{"compound": "ScNi₅Ga₇", "space_group": "#44", "method": "PBEsol", "remark": "doubtful: the average over energy may be far from the value at the Fermi level itself, and can even change the other way", "density of states within about 0.4 eV of the Fermi energy [states/eV per atom]": 0.506}
{"compound": "Al2BP3", "space_group": "Imm2", "system": "(100) surface, 5.4 Å film", "method": "PBEsol", "conduction band minimum below the vacuum level [eV]": 5.25}
{"compound": "ZnMoO₄ (010) surface", "space_group": "#14", "system": "10.2-Å-thick slab", "method": "HSE12", "theoretical band gap [eV]": 5.78, "measured": "bulk ZnMoO4 (P2/c): band gap = 3.17 eV (powder, diffuse reflectance)"}
{"compound": "CsSrSbBr₆", "space_group": "#149", "method": "PET-MAD-S 1.6 (machine-learned potential)", "remark": "without LO-TO splitting", "highest Γ-point phonon frequency [cm⁻¹]": 177}
{"compound": "Ti₂Ga (001) surface", "space_group": "#63", "system": "4.5-Å-thick slab", "method": "LDA", "remark": "doubtful: it includes the strain energy of another functional's geometry", "γ_surf [J/m²]": 2.10}
{"compound": "Nb₄W₃Mo₄", "system": "thin (110)-oriented layer, film thickness ~9 Å, plane indexed on the ordered lattice, Co replacing the outermost W atoms", "method": "r2SCAN", "remark": "doubtful", "workfunction [eV]": 4.08}
{"compound": "Sc₂PtPd", "system": "thin (110)-oriented layer, approx. thickness 9 Å, Ru instead of the outermost Pd", "method": "HISS+SOC", "workfunction [eV]": 3.94}
{"compound": "GaAl₃P₂As₂", "space_group": "#35", "system": "neutral P vacancy, relative to the pure elements, supercell of 32 atoms", "method": "r2SCAN+rVV10", "E_form [eV]": 4.47}
{"compound": "Mo4S7Te", "space_group": "P3m1", "system": "In substituting for Mo (site 4 of 4), 1 in 12", "method": "HSE12", "remark": "doubtful: the moment doesn't fit the electron count, so bands are partly filled on this k-mesh", "theoretical energy gap between occupied and unoccupied states [eV]": 0.000, "net μ_spin per cell [μ_B]": 2, "largest local spin magnetic moment μ_spin [μ_B]": 0.422}
{"compound": "SrLa₃Rh₈", "space_group": "#160", "method": "HSE06", "density of states within about 0.4 eV of the Fermi energy [states/eV per atom]": 0.497}
{"compound": "rock-salt ZrN", "space_group": "Fm-3m", "system": "Li substituting for Zr, 12.5% Li", "method": "r2SCAN", "density of states within about 0.4 eV of the Fermi energy [states/eV per atom]": 0.254}
{"compound": "KTlTe₂", "space_group": "#140", "system": "Sb-for-Te substitution, 1-in-16 replacement", "method": "optB86b-vdW", "net μ_spin per cell [μ_B]": 1, "largest local spin magnetic moment μ_spin [μ_B]": 0.258}
{"compound": "Nb₅WC₃", "space_group": "#156", "system": "neutral Nb-on-W antisite defect, relative to the pure elements, supercell of 36 atoms", "method": "r2SCAN", "E_form [eV]": -0.85}
{"compound": "CuZnAs (0001) surface", "space_group": "#164", "system": "14.4-Å-thick slab", "method": "PBEsol", "density of states within about 0.2 eV of the Fermi energy [states/eV per atom]": 0.407}
{"compound": "KCrTe₂", "space_group": "#166", "method": "vdW-DF-cx", "largest local spin magnetic moment μ_spin [μ_B]": 3.205}
{"compound": "Nb5Sn", "space_group": "C2/m", "method": "PBEsol", "density of states within about 0.4 eV of the Fermi energy [states/eV per atom]": 0.852}
{"compound": "CaCu₉Cd₂", "space_group": "#127", "method": "r2SCAN", "cell volume per atom [Å3/atom]": 14.4}
{"compound": "Co₁₂HfTiSi₈", "space_group": "#187", "method": "PET-OMat-S (machine-learned potential)", "stiffness matrix element C44 [GPa]": 129.9, "maximum zone-centre phonon frequency ω_max of the modelled cell [cm⁻¹]": 457.1, "polycrystalline Poisson's ratio ν (Hill average)": 0.279, "polycrystalline longitudinal sound velocity [km s⁻¹]": 6.864, "speed of sound (shear waves, polycrystal) [km s⁻¹]": 3.803, "elastic Debye temperature θD [K]": 554.4}
{"compound": "Na₂CaGeCl₆", "space_group": "#146", "system": "I-for-Cl substitution (site 1 of 2), 1-in-24 replacement", "method": "HSE06", "cell length a [Å]": 7.025, "unit cell dimension c [Å]": 18.76, "doped-site bond distance d_avg, averaged over the 4 nearest neighbours [Å]": 3.031, "per-atom volume change ΔV/V0 [%]": 1.782}
{"compound": "In4AlP2As3", "space_group": "Cm", "method": "rMS-RPBEl", "theoretical band gap [eV]": 0.63}
{"compound": "In₂GaAlAs₄", "space_group": "#156", "system": "Zn-for-Al substitution, 1-in-4 replacement", "method": "r2SCAN", "cell length a [Å]": 4.136, "unit cell dimension c [Å]": 13.77, "doped-site bond distance d_avg, averaged over the 4 nearest neighbours [Å]": 2.485, "per-atom volume change ΔV/V0 [%]": -0.374}
{"compound": "Bi2SbSe3", "space_group": "P-3m1", "system": "neutral Sb vacancy, 36-atom cell, from the pure elements", "method": "TM", "remark": "doubtful: it includes the strain energy of another functional's geometry", "E_form [eV]": 1.88}
{"compound": "BaAg₃Sb₂", "space_group": "#2", "method": "HSEsol", "density of states within about 0.4 eV of the Fermi energy [states/eV per atom]": 0.187}
{"compound": "TiSi (100) surface", "space_group": "#65", "system": "16.2-Å-thick slab", "method": "HSE06", "workfunction [eV]": 3.83}